Simulation summary

At the PBEsol level, AuAg₂In [P-3m1, #164] (remark: without LO-TO splitting) shows a top optical phonon of 169 cm-1.
According to PBEsol, InN (indium mononitride) (at 4.5 GPa) has a volume of 14.9 Å³/atom. Measurements on InN (P63mc) at ambient pressure find a volume of 15.39 Å³/atom (diffraction).
At the GW (G₀W₀@PBEsol) level, LiF (lithium fluoride) (+3% [001] uniaxial strain) shows a theoretical smallest direct gap of 13.33 eV. Experiment gives unstrained LiF (Fm-3m) a band gap of 14.2 eV.
At the HSE06 level, NaLiSe [F-43m] shows a theoretical band gap of 3.54 eV.